Computed values

## wurtzite magnesia [P63mc], (10-10)-oriented surface, 8.6 Å thick
LAK results
CBM depth below vacuum: 2.4 eV
experiment: MgO (Fm-3m): electron affinity = 0.85 eV

## SnS2 (tin(IV) sulfide) [I-42d], (110)-oriented surface, 7.8 Å thick
PBEsol results
CBM depth below vacuum: 4.9 eV
experiment: SnS2 (P-3m1): electron affinity = 4.16 eV (single crystal, 300 K, slight surface contamination, possible band bending, XPS and IPES)

## GaAlNAs [R3m], (11-20) surface, 5.3 Å film
PBEsol results
CBM depth below vacuum: 4.3 eV

## GaIn2AlSe4, freestanding sheet
AM05 results
remark: doubtful
CBM depth below vacuum: 4.3 eV

## CdHfO3 (cadmium hafnate) [R3c], (11-20)-oriented surface, 8.3 Å thick
r2SCANh results
CBM depth below vacuum: 3.5 eV

## BiSbS3 [R3m], freestanding sheet, 2-layer
r2SCAN+D3(BJ) results
remark: doubtful
CBM depth below vacuum: 5.1 eV

## AlGaIn2N4 [P3m1], (11-20)-oriented surface, 6.7 Å thick
LDA results
CBM depth below vacuum: 4.9 eV

## alpha-gallium(III) oxide, (0001)-oriented surface, 9.1 Å thick
PBE+D3(BJ) results
CBM depth below vacuum: 4.2 eV
experiment: Ga2O3 (β): electron affinity = 4 eV (bulk)

## Ge3C [R3m], (11-20)-oriented surface, 3.6 Å thick
r2SCAN results
CBM depth below vacuum: 4.2 eV

## CdMgSSe [R3m], (11-20)-oriented surface, 4.2 Å thick
PBEsol results
CBM depth below vacuum: 3.6 eV

## WTe2 (tungsten telluride), neutral Te antisite on the W site (TeW) in a sheet, 36-site supercell
HSE06 results
CBM depth below vacuum: 4.3 eV

## ZrGeTe4 [Cmc21], freestanding sheet, 1-layer-thick film
HSE06 results
CBM depth below vacuum: 3.8 eV

## rock-salt CaSe [Fm-3m], (110) surface, 12.5 Å film
MS2 results
CBM depth below vacuum: 2.2 eV
experiment: CaSe (Fm-3m): electron affinity = 2.32 eV (temperature dependence of conductivity and thermionic emission)

## In2BiSbTe6 [Cm], freestanding sheet, 1-layer-thick film
HSE06 results
remark: doubtful: the step to a band edge, which was taken from another method's bands, may not hold here
CBM depth below vacuum: 5.1 eV

## GeSi2N4 [P21/m], (010)-oriented surface, 7.4 Å thick
HSE06@PBE results
CBM depth below vacuum: 4.5 eV

## SnSSe [P63mc], freestanding sheet, 1-layer-thick film
MS2 results
remark: doubtful
CBM depth below vacuum: 5.2 eV

## TiSiO4 (titanium orthosilicate) [P21], (001)-oriented surface, 4.8 Å thick
RPBE results
CBM depth below vacuum: 4.9 eV

## Cd2BaP2 [P-3m1], (11-20)-oriented surface, 4.5 Å thick
PBEsol results
CBM depth below vacuum: 2.9 eV

## ZnCdSeTe [R3m], (11-20)-oriented surface, 6.4 Å thick
PBEsol results
CBM depth below vacuum: 3.9 eV

## layered hexagonal aluminum nitride, (10-10)-oriented surface, 11.5 Å thick
revPBE+D3 results
CBM depth below vacuum: 2.7 eV
experiment: AlN (P63mc): electron affinity = 1.9 eV

## ZnMgO2 [R3m], (11-20)-oriented surface, 4.8 Å thick
r2SCAN+rVV10 results
CBM depth below vacuum: 3.2 eV

## SnSiO4 [Cmmm], (010) surface, 6.5 Å film
r2SCAN results
CBM depth below vacuum: 5.9 eV

## γ-triphosphorus pentanitride, (100)-oriented surface, 5.2 Å thick
r2SCAN results
CBM depth below vacuum: 4.7 eV

## CuTe2Cl, freestanding sheet
PBE+D3 results
CBM depth below vacuum: 4.2 eV